We ran PBEsol on Fe3PdC (Pm-3m) and found that its magnetization M is 1.24 Bohr magnetons per atom.

We ran PET-MAD-S 1.6 (machine-learned potential) on MgGa4P4S (R3m) and found that its volume per atom is 20.8 A^3/atom.

We ran PBEsol on Be6S5O (P31m) (+0.8% biaxial strain in the (0001) plane) and found that its volume per atom is 12.9 A^3/atom.

When LaBi2As (C2/m) is calculated with HISS, the DOS within ~0.4 eV of EF is 0.483 states/eV per atom.

When In2Ga2PAs3 (R3m) is calculated with r2SCAN (remark: without LO-TO splitting), the ω_max(Γ) is 328 cm⁻¹.

When Ba2As (I4/mmm) ((100) plane strained biaxially by +3%) is calculated with HSE06, the frequency of the lowest Γ-point optical mode (negative values denote imaginary frequencies) is -49.91 cm⁻¹.

When IrGaS (Pmn21) is calculated with TASK, the hole effective mass (harmonic mean over directions) is 0.337 m_0.

We ran HSE06 on Sn2STe (Pmn21) and found that its theoretical bandgap is 0.81 eV.

We ran PBEsol on Li5NBr2 (Immm) (at 4 GPa) and found that its frequency of the lowest Γ-point optical mode (negative values denote imaginary frequencies) is 92.44 cm⁻¹, its direction-averaged optical dielectric constant is 4.029 and its long-wavelength index of refraction (isotropic average) is 2.007.

When diamond (C) (+4.5% [110]/[001] shear strain) is calculated with SCC-DFTB (tight binding), the theoretical bandgap is 6.18 eV. Measurements on unstrained C (diamond, Fd-3m) find a band gap of 5.4 eV (298 K).

We ran PBEsol on LiAuH2 (R-3m) and found that its ΔEf is -0.27 eV per atom.

When BaGa6 (P4/mmm) is calculated with r2SCAN, the volume per atom is 22.2 A^3/atom.

When Sn2CuIn (P4/mmm) is calculated with LDA, the DOS within ~0.2 eV of EF is 0.433 states/eV per atom and the ⟨vF⟩ is 10.46 10⁵ m/s.

We ran LDA on ZrAuGa2 (P4/mmm) and found that its ΔEf is -0.60 eV per atom.

When CdAg2TiS4 (I-4) is calculated with PET-OMat-S (machine-learned potential), the volume per atom is 23.8 A^3/atom.

We ran HSE12s on Sc3CoAl3Ge2 (P-62m) and found that its theoretical bandgap is 0.00 eV.

We ran r2SCAN on alpha-Bi (ε = +3% along [1-100], all other strain components zero) and found that its DOS within ~0.2 eV of EF is 0.084 states/eV per atom, its strain energy Es is 6.714 meV/atom and its uniaxial normal stress (compression negative) is 1.912 GPa.

We ran HSE06 on SrRhCoAs2 (I-4m2) and found that its DOS within ~0.4 eV of EF is 0.340 states/eV per atom.

We ran PBEsol on Pt9AlGa2 (P-3m1) and found that its volume per atom is 14.7 A^3/atom.

When ZrW2AlC2 (P63/mmc) is calculated with HSE06, the theoretical bandgap is 0.00 eV.

When CaRhNiSi2 (I-4m2) (+2.4% uniaxial deformation along [110]) is calculated with r2SCAN, the mean ε_trans is -0.691 %.

We ran vdW-DF2 on CsRbNa2S2 (P4mm) and found that its hole effective mass (harmonic mean over directions) is 1.415 m_0, its shear modulus (VRH average) is 10.49 GPa, its VRH-averaged elastic modulus E is 27.14 GPa, its elastic modulus C11 is 40.60 GPa and its elastic modulus C12 is 8.59 GPa.

We ran PBEsol on Nb3Ir (Pm-3n) and found that its volume per atom is 16.7 A^3/atom. In the lab, it shows a volume of 16.89 Å³/atom (diffraction).

When Rb4ClBr3 (Pm-3m) (+2.4% uniaxial deformation along [110]) is calculated with PBEsol (remark: without LO-TO splitting), the ω_max(Γ) is 98 cm⁻¹.

We ran TM on CrMo3Ru2 (R-3m) ((11-20) plane strained biaxially by -1.2%) and found that its volume per atom is 14.4 A^3/atom.

We ran HSE06 on Pb4CdS3Se2 (I4mm) (+1.5% biaxial strain in the (110) plane) and found that its a is 4.260 Å, its lattice constant c is 30.18 Å, its calculated density is 7.249 g/cc, its mean NN distance is 2.796 Å, its shortest Se nearest-neighbour distance is 2.789 Å and its maximum first-shell bond length around selenium is 3.428 Å.

We ran HSE06 on rock-salt InAs and found that its DOS within ~0.2 eV of EF is 0.492 states/eV per atom and its ⟨vF⟩ is 8.737 10⁵ m/s.

When TaMo5 (Cmmm) is calculated with PBEsol, the volume per atom is 15.7 A^3/atom.

When Pt2Ni2CuRu3 (Fmmm) is calculated with PBEsol+DMFT, the maximum dynamically screened moment of a d shell in the paramagnetic state is 0.392 μB, the maximum short-time (τ = 0) d-shell moment is 1.606 μB and the QP mass enhancement is 1.364.

We ran r2SCAN on Y2CuAl (Fm-3m) and found that its ΔEf is -0.33 eV per atom.

When Ag2CdGeSe3S (Cm) is calculated with PET-MAD-S 1.6+D3(BJ) (machine-learned potential), the ΔEf is -0.38 eV per atom.

When Cu2SnO2 (C2/c) is calculated with PBEsol, the frequency of the lowest Γ-point optical mode (negative values denote imaginary frequencies) is 34.59 cm⁻¹.